First-principles data

We ran PBE on K2NaGaAs2 (space group Ibam) and found that its mean atomic volume is 28 Å3/atom. In the lab, it shows a volume of 27.31 Å³/atom (diffraction).
When m-HfO₂ is calculated with PBE, the mean atomic volume is 12 Å3/atom. Measurements on it find a volume of 11.53 Å³/atom (diffraction).
We ran PBEsol on TaTiSi2 (space group Cmmm) (-3% biaxial strain in the (001) plane) and found that its mean atomic volume is 14 Å3/atom.
When Ni3Ag2CuSn2 (space group Pmm2) (+1% biaxial strain in the (001) plane) is calculated with PBEsol, the mean atomic volume is 15 Å3/atom.
We ran rev-vdW-DF2 on MoReS4 (space group P-6m2) (at 2 GPa) and found that its mean atomic volume is 17 Å3/atom.
We ran PBE+U on Fe₁₂GdC₆ (space group R3̄m, No. 166) and found that its mean atomic volume is 9 Å3/atom.
When PtRb₂C₂ (space group P3̄m1, No. 164) is calculated with r2SCAN, the mean atomic volume is 26 Å3/atom. Experimentally, PtRb2C2 (P-3m1) has a volume of 26.08 Å³/atom (diffraction).
When Cd2STe (space group R-3m) is calculated with PET-OMat-S (machine-learned potential), the mean atomic volume is 25 Å3/atom.
We ran LDA on VMnO₄ (space group Cmcm, No. 63) (-1.5% uniaxial strain along [100]) and found that its mean atomic volume is 10 Å3/atom.
When CaTe (space group P6₃/mmc, No. 194) is calculated with PBEsol, the mean atomic volume is 39 Å3/atom. In the lab, CaTe (Fm-3m) shows a volume of 31.93 Å³/atom (diffraction).
We ran PBE+U on TiHfEu₂O₆ (space group Fm3̄m, No. 225) and found that its mean atomic volume is 13 Å3/atom.
We ran PBE on PdSe (space group F-43m) and found that its mean atomic volume is 23 Å3/atom. When PdSe (P42/mbc) is measured, the volume is 19.50 Å³/atom (153 K, diffraction).